crystal	symmetry	case	method	remark	top zone-centre optical mode [1/cm]	experimental value
V3W	Fm-3m	-	r²SCAN	without LO-TO splitting	286	-
Si2GeSn	No. 25	-	PET-MAD-S 1.6 (machine-learned potential)	without LO-TO splitting	454	-
MnCoSe	No. 216	on the lattice of MnCoTe	LDA	without LO-TO splitting	191	-
ZrTiCu2	No. 8	-	MACE-MPA-0 (machine-learned potential)	without LO-TO splitting	228	-
silica	No. 33	+1.6% uniaxial strain along [001], other dimensions held	GGA-PBEsol	without LO-TO splitting	1180	unstrained SiO2 (rutile (stishovite), P42/mnm): highest zone-centre phonon = 967 cm⁻¹ (Raman scattering)
cadmoselite (cadmium selenide)	-	+2.4% biaxial strain in the (0001) plane, other dimensions held	PET-OMAD-S (machine-learned potential)	without LO-TO splitting	172	-
In2SeS	No. 186	-	PBE+D3(BJ)	without LO-TO splitting	270	-
carbon	No. 69	-	rVV10	without LO-TO splitting	1543	C (Fmmm): highest zone-centre phonon = 1584 cm⁻¹ (nanostructure, Raman)